Within r2SCANh, ZnCu$_{2}$SiTeSe$_{3}$ (Cm, monoclinic) is found to have an electronic contribution to the dielectric constant of 7.96, a frequency of the lowest Γ-point optical mode of 63 1/cm and a highest phonon frequency at Γ with the non-analytical term correction of 416 1/cm.
Within r2SCAN+rVV10, α-VNaO$_{3}$ is found to have an atomic volume of 13.4 A^3/atom. In experiments on VNaO3 (Cc), the volume is 13.74 Å³/atom (diffraction).
Within HSE06 hybrid DFT, Al$_{2}$ZnGeN$_{4}$ (I$\bar{4}$2m, tetragonal) is found to have a theoretical bandgap of 4.23 eV.
Within r2SCAN+rVV10, the In$_{3}$ZnMg$_{4}$(1 1 0) surface (P4/mmm, tetragonal) is found to have a surface energy σ of 0.81 J/m^2.
ZnMgSe$_{2}$ (Pmn2$_{1}$, orthorhombic) was studied in r2SCAN with independent particles and HSE06's gap, where absorption reaches 1 per μm, where its absorption onset (α = 1 μm⁻¹) equals 2.93 eV.
Within r2SCAN meta-GGA, Zn$_{2}$Ba$_{2}$Sb$_{2}$O (P6$_{3}$/mmc, hexagonal) is found to have a phononic thermal conductivity κ$_{ph}$ parallel to the crystallographic a axis at 300 K from the BTE at the r2SCAN level of 3.20 W/(m K), a b-axis κ$_{l}$ at T = 300 K obtained by solving the BTE with the r²SCAN functional of 3.20 W/(m K), a lattice thermal conductivity κ$_{L}$ in the c direction at 300 K from the phonon BTE with the r2SCAN functional of 2.33 W/(m K), a phonon mean-free-path at a normalised accumulated thermal conductivity of 0.5 at 300 K (Peierls–Boltzmann equation, r²SCAN) of 19.7 nm, an average lattice thermal conductivity κ$_{L}$ at 300 K without isotope scattering (Boltzmann transport equation, r2SCAN) of 2.95 W/(m K) and a proportion of heat-carrying phonon scattering due to four-phonon interactions in an r2SCAN BTE calculation at 300 K of 7.3 %.
Y$_{2}$O$_{2}$Se (P$\bar{3}$m1, trigonal) was studied in r2SCAN+rVV10, where its ΔH$_{f}$ equals -3.47 eV/atom.
Within r2SCAN+rVV10, the Ba$_{4}$Ge$_{2}$Te$_{5}$Se$_{3}$(0 1 $\bar{1}$) surface (P1, triclinic) is found to have a surface energy σ of 0.31 J/m^2.
MgAl6O10 (Cm) was studied in r2SCAN0, where its theoretical bandgap equals 6.98 eV.
Within HSE06 hybrid DFT, Dy$_{2}$CaS$_{4}$ (I$\bar{4}$2d, tetragonal) is found to have an atomic volume of 20.8 A^3/atom.
Li5Ca3Ag2 (P4/mbm) was studied in anisotropic Eliashberg theory in r2SCAN, where its anisotropic Eliashberg Tc with the r2SCAN functional (incl. SOC correction, if any) equals 0.0 K.
Within r2SCAN meta-GGA, β-CrHgO$_{4}$ is found to have a theoretical direct band gap of 1.76 eV.